Ti6CN5 in Cmmm by SevenNet-0 (machine-learned potential) (remark: without LO-TO splitting) => highest phonon wavenumber at q = 0 (without LO–TO splitting) 576 cm⁻¹
LaNd3Zr4O14 in R-3m by PBEsol => magnetization M 0.4 Bohr magnetons per atom
beta-bismuth monoiodide by MACE-MPA-0+D3(BJ) (machine-learned potential) => atomic volume 40 A^3/atom; vs measured: volume 39.78 Å³/atom (diffraction)
hexagonal Laves phase ScOs₂, scandium-site zirconium, 25% Zr by PBE => density of states within about 0.4 eV of the Fermi energy 0.939 states/eV per atom
Li2O in Fm-3m by PBEsol+D3 (remark: doubtful: it includes the strain energy of another functional's geometry) => formation energy per atom -1.9 eV per atom; vs measured: formation enthalpy -599.1 kJ/mol (anti-CaF2 type)
MgZn4O5 in R3m, N substituting for O (site 4 of 5), 6.67% N by PBEsol => cell parameter a 3.227 Å, unit-cell edge length c 39.62 Å, mean dopant-site bond length (CN = 4) 1.995 Å, ΔV/V (per-atom volumes) 0.603 %
InGa₂As₃ in Cm, No. 8, neutral vacant arsenic site (next to 1 Ga and 3 In), under +0.8% of biaxial strain in the (10-10) plane ({211} on the underlying cubic axes), 24-atom cell by PBEsol => calculated E_LUMO − E_HOMO 0.000 eV
Al₂NP in P3m1, No. 156, phosphorus-site germanium, 1 in 9 by HSE06 (remark: doubtful) => total magnetization of the cell 0.250 μ_B, largest atomic spin magnetic moment 0.064 μ_B
ordered In₀.₈Ga₀.₂As in Imm2, No. 44 by CHGNet 0.3.0 (machine-learned potential) => atomic volume 28 A^3/atom
Ni in Fm-3m, (111) surface, 6.1 Å film by LDA (VWN) (remark: doubtful: it includes the strain energy of another functional's geometry) => specific surface energy 2.5 J m⁻²; vs measured: Ni (Fm-3m): mean surface energy 1.82 J/m²
ordered Mg₀.₅Cd₀.₅Te(112̄0) surface in R3m, No. 160, 4.6 Å film by r2SCAN => specific surface energy 0.3 J m⁻²
Hf₂Mo₂CN in Cmmm, No. 65, nitrogen-site boron, 1 in 4 by PBEsol => density of states within about 0.4 eV of the Fermi energy 0.601 states/eV per atom
corundum-type lutetium sulfide(0001) surface, 9.0 Å film by AM05 => EA 4.4 eV
delta′-Ti2N in I41/amd, Cl substituting for N, 1 in 10 by PBEsol => cell parameter a 4.160 Å, unit-cell edge length c 8.814 Å, mean dopant-site bond length (CN = 6) 2.237 Å, ΔV/V (per-atom volumes) 3.044 %
Pb4SSeTe2 in C2/m by PET-OMAD-S (machine-learned potential) => formation energy per atom -0.4 eV per atom
Mn₃Ge in Pm3̄m, No. 221 by SCAN => density of states within about 0.4 eV of the Fermi energy 0.795 states/eV per atom, spin polarization around the Fermi energy -41.73 %, largest atomic spin magnetic moment 2.281 μ_B; vs measured: Mn3Ge (P63/mmc): ordered moment 2.2 μB (for Mn, give or take 0.1, at 10 K, by polarised neutron diffraction, on a single crystal)